Calculated properties

When Cs2SnPbCl6 (P4/mmm) is calculated with optB88-vdW, the volume per atom is 35.3 Å³/atom. We ran DFT-PBEsol on CoSi (F-43m) and found that its volume per atom is 15.9 Å³/atom. When ZrMo3Se3Te5 (Pm) is calculated with PBE+D3(BJ), the volume per atom is 23.2 Å³/atom. We ran BLYP on rock-salt zirconium nitride (Fm-3m) and found that its volume per atom is 12.6 Å³/atom. As measured, it has a volume of 11.99 Å³/atom (diffraction).